Simulation summary

compound & symmetry & system & method & result & observed \\
\hline
PdIn & P4/mmm & under +1% of biaxial strain in the (001) plane & GGA-PBE & cell parameter a 3.339 Å; c 3.258 Å & - \\
RbKSe3 & P1 & Te substituting for Se (site 2 of 4), 1 in 18 & GGA-PBEsol & cell parameter a 6.596 Å; unit-cell parameter b 6.593 Å; c 7.594 Å; average distance from the dopant atom to the nearest neighboring atom 2.633 Å; per-atom volume change ΔV/V_0 1.628 % & - \\
BaTi2As2O & P4/mmm & - & GGA-PBEsol & cell parameter a 4.013 Å; c 7.241 Å & a = 4.046, c = 7.272 Å (powder) \\
tetragonal Si3GeSn2 & I-4m2, tetragonal & - & GGA-PBEsol & cell parameter a 4.134 Å; c 17.56 Å; mass per unit volume 4.362 g/cm3; mean distance to the closest neighbouring atom 2.514 Å; minimum pair distance r_min (H atoms omitted) 2.458 Å & - \\
monoclinic ZnHgCdMgTe4 & C2, monoclinic & - & GGA-PBE & cell parameter a 9.194 Å; unit-cell parameter b 12.93 Å; c 6.502 Å; mass per unit volume 5.550 g/cm3; mean distance to the closest neighbouring atom 2.751 Å; avg. distance from Cd to its 4 NNs 2.858 Å & - \\
Mg3ZnS4 & Cmmm & - & GGA-PBEsol & cell parameter a 7.263 Å; unit-cell parameter b 10.30 Å; c 3.634 Å; mass per unit volume 3.257 g/cm3; mean distance to the closest neighbouring atom 2.555 Å; avg. distance from S to its 6 NNs 2.571 Å & - \\
Ti2SiGe & C2/m & - & r²SCAN & cell parameter a 4.398 Å; unit-cell parameter b 3.667 Å; c 7.569 Å; mass per unit volume 5.360 g/cm3; mean distance to the closest neighbouring atom 2.611 Å; angle β between the conventional lattice vectors a and c 94.44 degrees & - \\
hexagonal WTaS4 & P-6m2, hexagonal & phosphorus on the sulfur site (next to 3 Ta), biaxial ε_∥ = +1% on (0001), 6.25% P & PBE+D3(BJ) & cell parameter a 3.260 Å; c 11.98 Å; doped-site bond distance d_avg, averaged over the 3 nearest neighbours 2.455 Å; per-atom volume change ΔV/V_0 -0.184 % & - \\
orthorhombic SnZrS4 & Imma, orthorhombic & - & LDA & cell parameter a 7.196 Å; unit-cell parameter b 7.217 Å; c 10.34 Å; mass per unit volume 4.185 g/cm3; mean distance to the closest neighbouring atom 2.535 Å; min. internuclear distance 2.532 Å & - \\
monoclinic Sb4AsTe4Br & Cm, monoclinic & - & PBE+D3(BJ) & cell parameter a 19.90 Å; unit-cell parameter b 4.195 Å; c 7.273 Å; mass per unit volume 6.351 g/cm3; mean distance to the closest neighbouring atom 2.915 Å; angle β between the conventional lattice vectors a and c 97.09 degrees & - \\
trigonal WSiC2 & P3m1, trigonal & - & GGA-PBE & cell parameter a 3.113 Å; c 5.619 Å; mass per unit volume 8.309 g/cm3; mean distance to the closest neighbouring atom 1.944 Å; min. internuclear distance 1.890 Å & - \\
rhombohedral ZnSnTeSe & R3m, rhombohedral & - & rev-vdW-DF2 & cell parameter a 4.204 Å; c 44.34 Å; mass per unit volume 5.736 g/cm3; mean distance to the closest neighbouring atom 2.722 Å; average interlayer distance d 14.78 Å & - \\
trigonal CaH12O6I2 & P321, trigonal & - & GGA-PBEsol & cell parameter a 8.363 Å; c 4.047 Å & a = 8.4, c = 4.26 Å (J1_3 type) \\
KPt2Se3 & R-3m & - & r²SCAN & cell parameter a 7.425 Å; c 19.42 Å & - \\
trigonal V2ZrN3 & P-3m1, trigonal & - & GGA-PBEsol & cell parameter a 3.014 Å; c 7.274 Å; mass per unit volume 6.820 g/cm3; mean distance to the closest neighbouring atom 2.095 Å; min. internuclear distance 2.067 Å & - \\
orthorhombic Na2Ge2Se5 & Cmcm, orthorhombic & arsenic on the selenium site (site 2 of 5), 1/20 substitution & GGA-PBEsol & cell parameter a 13.53 Å; unit-cell parameter b 13.33 Å; c 10.61 Å; average distance from the dopant atom to the nearest neighboring atom 2.355 Å; per-atom volume change ΔV/V_0 -2.164 % & - \\
Sr2AlTaO6 & P4/mmm & - & r²SCAN & cell parameter a 3.932 Å; c 7.812 Å; mass per unit volume 6.588 g/cm3; mean distance to the closest neighbouring atom 2.084 Å; avg. distance from Ta to its 6 NNs 1.965 Å & - \\
orthorhombic RuTiO4 & Cmmm, orthorhombic & - & GGA-PBE & cell parameter a 6.547 Å; unit-cell parameter b 6.664 Å; c 2.967 Å; mass per unit volume 5.463 g/cm3; mean distance to the closest neighbouring atom 1.972 Å; min. internuclear distance 1.955 Å & - \\
rhombohedral GaLuO3 & R32, rhombohedral & - & GGA-PBE & cell parameter a 5.348 Å; c 14.39 Å; mass per unit volume 8.180 g/cm3; mean distance to the closest neighbouring atom 2.072 Å; avg. distance from Ga to its 6 NNs 2.071 Å & GaLuO3 (phase not stated): density = 8.8 g/cm³ \\
InGaSb2 & P3m1 & Ti substituting for In, 1 in 9 & GGA-PBE & cell parameter a 4.518 Å; c 7.479 Å; doped-site bond distance d_avg, averaged over the 4 nearest neighbours 2.711 Å; per-atom volume change ΔV/V_0 -0.691 % & - \\
orthorhombic AgAu2Pt3 & Amm2, orthorhombic & - & GGA-PBEsol & cell parameter a 4.762 Å; unit-cell parameter b 2.772 Å; c 14.43 Å & - \\
K4Br3Cl & Pm-3m & - & GGA-PBE & cell parameter a 6.612 Å & - \\
magnesium metagermanate ilmenite & - & - & LDA & cell parameter a 4.922 Å; c 13.62 Å; mass per unit volume 5.054 g/cm3; mean distance to the closest neighbouring atom 1.891 Å; min. internuclear distance 1.864 Å & a = 4.933, c = 13.734 Å (ilmenite type, high-pressure phase), density = 4.97 g/cm³ (ilmenite) \\
MnFe2Pd2Ni7 & Pm & - & GGA-PBE & cell parameter a 5.175 Å; unit-cell parameter b 3.618 Å; c 8.154 Å; angle β between the conventional lattice vectors a and c 108.5 degrees & - \\
tetragonal Ga2InAlP4 & I-42m, tetragonal & - & GGA-PBEsol & cell parameter a 5.551 Å; c 11.11 Å & - \\
rhombohedral Ti4WC5 & R-3m, rhombohedral & nitrogen on the carbon site (site 3 of 3), 6.67% N doping & GGA-PBE & cell parameter a 3.067 Å; c 37.72 Å; doped-site bond distance d_avg, averaged over the 6 nearest neighbours 2.251 Å; per-atom volume change ΔV/V_0 0.133 % & - \\
Mg2SSe & P3m1 & Sb substituting for Se, 1 in 9 & GGA-PBE & cell parameter a 4.152 Å; c 6.780 Å; doped-site bond distance d_avg, averaged over the 4 nearest neighbours 2.770 Å; per-atom volume change ΔV/V_0 1.614 % & - \\
trigonal SnSiC2 & P3m1, trigonal & - & GGA-PBE & cell parameter a 3.350 Å; c 16.53 Å & - \\
rhombohedral cuprous iodide (CuI) & R3m, rhombohedral & zinc on the copper site (site 4 of 4), 6.25% Zn doping & GGA-PBEsol & cell parameter a 4.218 Å; c 41.75 Å; doped-site bond distance d_avg, averaged over the 4 nearest neighbours 2.797 Å; per-atom volume change ΔV/V_0 2.174 % & - \\
orthorhombic TiHf2C3 & Immm, orthorhombic & - & GGA-PBEsol & cell parameter a 3.192 Å; unit-cell parameter b 4.521 Å; c 9.562 Å & - \\
HfZrAs2 & P-6m2 & Sb substituting for As (next to 3 Hf and 3 Zr), 6.25% Sb & GGA-PBE & cell parameter a 3.842 Å; c 12.90 Å; doped-site bond distance d_avg, averaged over the 6 nearest neighbours 2.828 Å; per-atom volume change ΔV/V_0 1.533 % & - \\
CdHgTe2 & R3m & Al substituting for Hg, 1 in 7 & GGA-PBE & cell parameter a 4.689 Å; c 22.93 Å; doped-site bond distance d_avg, averaged over the 4 nearest neighbours 2.686 Å; per-atom volume change ΔV/V_0 -0.599 % & - \\